DFT results

Rb2Sc2In2O7 (P-31m)
functional: HSE06
calculated least direct gap: 4.21 eV

Sr2AlSbO6 (I4/m)
functional: HSE06
calculated least direct gap: 4.27 eV

ordered Mg0.25Zn0.75S (P3m1)
functional: HSE06
calculated least direct gap: 3.55 eV
experimental value: Mg0.25Zn0.75S (alloy, P63mc): band gap 3.95 eV (film, 300 K, optical transmission)

Ga4SnSb2Te (I-42m)
functional: HSE06+D3
calculated least direct gap: 1.00 eV
calculated band gap with spin-orbit coupling: 0.78 eV
density: 5.67 g/cm³
energy above competing phases: 25 meV/atom

Ca2Y2O5 (Cmce)
functional: HSE06
calculated least direct gap: 5.32 eV
calculated band gap with spin-orbit coupling: 5.31 eV
density: 4.82 g/cm³
energy above competing phases: 131 meV/atom

Cd3Nb2O8 (Cmce)
functional: HSE06
calculated least direct gap: 4.74 eV
density: 5.70 g/cm³
energy above competing phases: 40 meV/atom

Cd3In2Se6 (R3)
functional: HSE06
calculated least direct gap: 1.67 eV

Ba3V4O13 (C2/c)
functional: HSE06
calculated least direct gap: 4.62 eV

Ba2InSbSe5 (Cmc21)
functional: HSE06
calculated least direct gap: 2.03 eV
calculated band gap with spin-orbit coupling: 1.45 eV
experimental value: optical gap 1.92 eV (at an unstated temperature)

RbCO2N5 (Cc)
functional: HSE06
calculated least direct gap: 4.19 eV
calculated band gap with spin-orbit coupling: 4.19 eV

Ba2ZnO3 (C2/c)
functional: HSE06
calculated least direct gap: 4.42 eV
calculated band gap with spin-orbit coupling: 4.41 eV

Cu2ZnSnSe2S2 (C2)
functional: r2SCAN
calculated least direct gap: 0.26 eV

stannite copper cobalt tin sulfide
functional: HSE06
calculated least direct gap: 1.57 eV

Cd2SnGeP4 (I-4)
functional: HSE06
calculated least direct gap: 1.41 eV
calculated band gap with spin-orbit coupling: 1.40 eV
density: 4.68 g/cm³
energy above competing phases: 4 meV/atom

CsScW2O8 (P-3m1)
functional: HSE06
calculated least direct gap: 5.85 eV

silver aluminum sulfide (AgAlS2) (P3m1)
functional: HSE06
calculated least direct gap: 2.97 eV
experimental value: AgAlS2 (I-42d): band gap 3.19 eV (single crystal, 300 K, thermoreflectance)

Ho3CrO6 (R-3)
functional: HSE06
remark: 4f levels left out
calculated least direct gap: 5.07 eV
calculated band gap with spin-orbit coupling: 4.82 eV

Sc2GeO5 (C2/c)
functional: HSE06
calculated least direct gap: 6.18 eV

orthorhombic perovskite lanthanum indate
functional: HSE06
calculated least direct gap: 4.34 eV
density: 7.16 g/cm³
energy above competing phases: -15 meV/atom

Sb2SeS2 (R-3m)
functional: HSE06+D3
calculated least direct gap: 0.69 eV
density: 5.38 g/cm³
energy above competing phases: 85 meV/atom
experimental value: Sb2SeS2 (alloy, Pnma): band gap 1.42 eV (film, optical transmission)

AgCuZnSiSe4 (I-4)
functional: HSE06
calculated least direct gap: 1.43 eV

lanthanum magnesium titanate (La2MgTiO6) (P21/c)
functional: HSE06
calculated least direct gap: 5.01 eV
density: 6.10 g/cm³
energy above competing phases: -7 meV/atom

MgTeO4 (P2/c)
functional: HSE06
calculated least direct gap: 3.73 eV

Mg2Sn2As3P (C2)
functional: HSE06
calculated least direct gap: 1.49 eV

MgCd2S3 (Imm2)
functional: HSE06
calculated least direct gap: 2.82 eV

CuAlSiSe4 (I-4)
functional: HSE06
calculated least direct gap: 3.16 eV

imiterite (Ag2HgS2)
functional: HSE06
calculated least direct gap: 1.47 eV

Y2VO4(AsO4) (I-4m2)
functional: r2SCAN+U
calculated least direct gap: 3.86 eV
calculated band gap with spin-orbit coupling: 3.86 eV

Mg5Se4S (Immm)
functional: HSE06
calculated least direct gap: 2.69 eV
density: 3.93 g/cm³
energy above competing phases: 21 meV/atom

ThAl4C4 (I4/m)
functional: r2SCAN
calculated least direct gap: 0.57 eV

vysotskite (palladium sulfide)
functional: HSE06
calculated least direct gap: 1.06 eV
experimental value: band gap 1.6 eV (approximate, n-type)

PbCl2-type barium chloride
functional: HSE06
calculated least direct gap: 6.29 eV